First-principles data

compound, space group, system, measured, functional, remark, result
FeGaI6, "Cm, #8", at 0.5 GPa, -, rev-vdW-DF2, -, V/N 39.7 Å³/atom
BaPb2O3, "C2/c, #15", at 2 GPa, -, r²SCAN, -, V/N 20.8 Å³/atom
Lu5Sb3S, "P63/mcm, #193", -, -, r²SCAN, -, V/N 23.6 Å³/atom
Ni3Mn3Ga2, Pmmm, -, -, MACE-MPA-0 (machine-learned potential), not the ground state; doubtful: it relaxed to a cell whose proportions differ from the given one's by over 8%, lowest optical phonon frequency at Γ (imaginary shown as negative) 117.7 cm-1
WMn2B4, Immm, -, -, MACE-MPA-0 (machine-learned potential), -, V/N 8.3 Å³/atom
silicon tetrachloride, "I-43m, #217", -, -, rVV10, -, V/N 31.7 Å³/atom
carbon tetrafluoride, "C2/c, #15", -, -, LDA, -, electron effective mass m* 1.33 mₑ
ramsdellite titanium dioxide, "Pnma, #62", +3% uniaxial strain along [010], unstrained TiO2 (phase not stated): band gap 3.2 eV, DD-r²SCANH, -, calculated bandgap energy 4.39 eV
Bi2SbTe3, "P-3m1, #164", -4.5% uniaxial strain along [0001], -, HSE06+D3(BJ), -, calculated bandgap energy 0.00 eV
CoCu3In4, P4/mmm, -, -, N12, -, magnetization M 0.09 μB/atom
ordered Cd0.5Hg0.5S0.25Se0.75, "P3m1, #156", -, -, r²SCAN, doubtful: so small a gap may close between the k-points, calculated bandgap energy 0.07 eV
SnTiO3, "Amm2, #38", -, -, MACE-MPA-0 (machine-learned potential), -, E_form -2.43 eV atom⁻¹
KBaBi, "F-43m, #216", -, -, CAM-B3LYP, without LO-TO splitting, top zone-centre optical mode 110 cm-1
HfCuPb, "Pnma, #62", -, -, r²SCAN, -, cell parameter a 6.869 Å; b 4.000 Å; c-axis lattice parameter 8.452 Å; ρ 12.85 g/cm3; nearest-neighbor distance averaged over all atoms 2.685 Å
germanium dioxide, "C2/m, #12", -, "GeO2 (rutile, P42/mnm): band gap 4.68 eV (10 K, optical absorption)", HSE06, -, calculated bandgap energy 5.60 eV
La4Ir3Cu, "Pmm2, #25", -, -, PBEsol, -, V/N 23.3 Å³/atom
B4N3P, "Amm2, #38", -, -, LDA (VWN), -, "calculated direct gap Eg,dir 0.475 eV"
Fe3CoCr8O16, "P-4m2, #115", -, -, PBE+U, -, V/N 11.1 Å³/atom
wurtzite CdS, P63mc, -2% biaxial strain in the (10-10) plane, unstrained CdS (P63mc): band gap 2.58 eV (at 1.3 K), HSE06@PBE, -, calculated bandgap energy 2.12 eV
SbSe2, "C2/m, #12", -, -, HSE12, -, "calculated direct gap Eg,dir 1.511 eV"
CoPdAu2In, "P3m1, #156", +1% uniaxial strain along [0001], -, HISS, -, magnetization M 0.00 μB/atom
SbInF6, "R-3, #148", -, -, r²SCAN, -, calculated bandgap energy 3.57 eV
Pt2NiAgAl8, "P2/m, #10", -, -, EAM (force field), -, isotropic shear modulus μ (Hill approximation) 47.44 GPa; aggregate Young's modulus Y (VRH) 125.9 GPa; Voigt-Reuss-Hill Poisson ratio ν_VRH 0.327; longitudinal acoustic velocity (polycrystalline average) 5.144 km/s; polycrystalline transverse sound velocity 2.607 km/s; Debye temperature ΘD from the average sound velocity 350.3 K
C38H40Cl6N6O2S2, "P-1, #2", -, -, PET-OMAD-S+D3(BJ) (machine-learned potential), without LO-TO splitting, top zone-centre optical mode 3081 cm-1